Benchmark for CsEuBr3 (Pnma)

### Volume
| source | value | notes |
|---|---|---|
| r2SCAN+rVV10 | 39.08 Å³/atom | calculated |
| experiment | 40.32 Å³/atom | 299 K, diffraction |

### Band gap
| source | value | notes |
|---|---|---|
| HSE06 | 3.32 eV | calculated |
| r2SCAN+rVV10 | 1.34 eV | calculated |
| experiment | 2.9 eV | optical gap, powder, diffuse reflectance |